DFT results

Compound & Space group & Method & Remark & Result & experiment \\
\hline
Mn₅Co₃ & Im3̄m & r2SCAN+rVV10 & - & largest atomic moment 3.24 μB; magnetisation 1.69 T; size of the spin polarisation at Fermi level 38 %; lead of parallel spins over the best other order -186 meV per magnetic atom & - \\
Ca₂MnTaO₆ & P2₁/m & r²SCAN & - & largest atomic moment 3.30 μB; magnetisation 0.00 T; lead of parallel spins over the best other order -5 meV per magnetic atom & - \\
Pr₇UN₈ & Fm3̄m & r2SCAN+rVV10 & 4f moments left out & largest atomic moment 1.02 μB; magnetisation 0.05 T; size of the spin polarisation at Fermi level 26 %; lead of parallel spins over the best other order 6 meV per magnetic atom & - \\
MnGa₁₅Bi₈P₈ & C2 & r2SCAN+rVV10 & - & largest atomic moment 3.88 μB; magnetisation 0.06 T; size of the spin polarisation at Fermi level 87 %; lead of parallel spins over the best other order 12 meV per magnetic atom & - \\
DyCrO4 & I41/amd & HSE & 4f moments left out & largest atomic moment 0.77 μB; magnetisation 0.15 T; lead of parallel spins over the best other order 1 meV per magnetic atom & DyCrO4 (scheelite, I41/a): ordered moment 9.67 μB (for Dy, 1.2 K, neutron powder diffraction) \\
Zr2Fe2Co15 & R-3m & r²SCAN & - & largest atomic moment 2.91 μB; magnetisation 1.47 T; size of the spin polarisation at Fermi level 51 %; lead of parallel spins over the best other order 136 meV per magnetic atom & - \\
Ti₃O₄F & C2/m & r²SCAN & - & largest atomic moment 0.89 μB; magnetisation 0.00 T; lead of parallel spins over the best other order -43 meV per magnetic atom & - \\
Co₃Ga₄(PO₄)₆ & P1̄ & r2SCAN+U & the magnetic order is undecided & largest atomic moment 2.63 μB; magnetisation 0.09 T; lead of parallel spins over the best other order -2 meV per magnetic atom & - \\
AlRu₂O₆ & P321 & r²SCAN & the magnetic order is undecided & largest atomic moment 1.23 μB; magnetisation 0.00 T; size of the spin polarisation at Fermi level 0.00 %; lead of parallel spins over the best other order -123 meV per magnetic atom & - \\
quaternary Heusler MnCoRhSn & - & r²SCAN & - & largest atomic moment 3.72 μB; magnetisation 1.04 T; size of the spin polarisation at Fermi level 43 %; lead of parallel spins over the best other order 145 meV per magnetic atom & saturation moment per atom 1.208 μB (5 K, SQUID magnetometry) \\
FeCoSi & P-3m1 & r²SCAN & - & largest atomic moment 2.92 μB; magnetisation 1.09 T; size of the spin polarisation at Fermi level 100 %; lead of parallel spins over the best other order 69 meV per magnetic atom & - \\
CoTi2O5 & Cmcm & r2SCAN+rVV10 & - & largest atomic moment 2.47 μB; magnetisation 0.00 T; lead of parallel spins over the best other order -24 meV per magnetic atom & - \\
Ba₈CrZn₇As₈F₈ & I4̄m2 & r2SCANh & - & largest atomic moment 3.58 μB; magnetisation 0.07 T & - \\
Na2MnAs2 & Ibam & r²SCAN & - & largest atomic moment 3.31 μB; magnetisation 0.29 T; size of the spin polarisation at Fermi level 100 %; lead of parallel spins over the best other order 27 meV per magnetic atom & - \\
GdPtIn₂ & Cmcm & r²SCAN & the magnetic order is undecided & largest atomic moment 7.12 μB; magnetisation 0.95 T; size of the spin polarisation at Fermi level 34 %; lead of parallel spins over the best other order 2 meV per magnetic atom & - \\
Li₂₄RuNb₇O₃₂ & R3m & PBE0 & the magnetic order is undecided & largest atomic moment 1.53 μB; magnetisation 0.06 T & - \\
Mn₂AgZn₉ & P4/mmm & r²SCAN & - & largest atomic moment 3.58 μB; magnetisation 0.00 T; size of the spin polarisation at Fermi level 0.00 % & - \\
LuTi₇V₁₆O₃₂ & I4̄2m & r2SCAN+U & the magnetic order is undecided & largest atomic moment 2.11 μB; magnetisation 0.00 T; size of the spin polarisation at Fermi level 0.00 %; lead of parallel spins over the best other order -185 meV per magnetic atom & - \\
VS₂ & R3m & r2SCAN+rVV10 & the magnetic order is undecided & largest atomic moment 0.91 μB; magnetisation 0.22 T; size of the spin polarisation at Fermi level 37 %; lead of parallel spins over the best other order -1 meV per magnetic atom & - \\
Sr₅Si₂P & I4/mcm & r²SCAN & the magnetic order is undecided & largest atomic moment 0.05 μB; magnetisation 0.05 T; size of the spin polarisation at Fermi level 22 % & - \\
Mn3FeGa2 & Cm & r²SCAN & the magnetic order is undecided & largest atomic moment 3.54 μB; magnetisation 0.00 T; size of the spin polarisation at Fermi level 0.00 %; lead of parallel spins over the best other order -5 meV per magnetic atom & - \\
ErFe₄Ge₂ & Pnnm & r²SCAN & 4f moments left out & largest atomic moment 2.68 μB; magnetisation 1.09 T; size of the spin polarisation at Fermi level 14 %; lead of parallel spins over the best other order 19 meV per magnetic atom & - \\
CaZr₃O & Cmcm & r²SCAN & the magnetic order is undecided & largest atomic moment 0.06 μB; magnetisation 0.03 T; size of the spin polarisation at Fermi level 22 % & - \\
Magnéli phase V₃O₅ & P2/c & r2SCANh & - & largest atomic moment 1.53 μB; magnetisation 0.71 T; lead of parallel spins over the best other order 4 meV per magnetic atom & ordered moment 0.67 μB (for V, 1.5 K, neutron powder diffraction) \\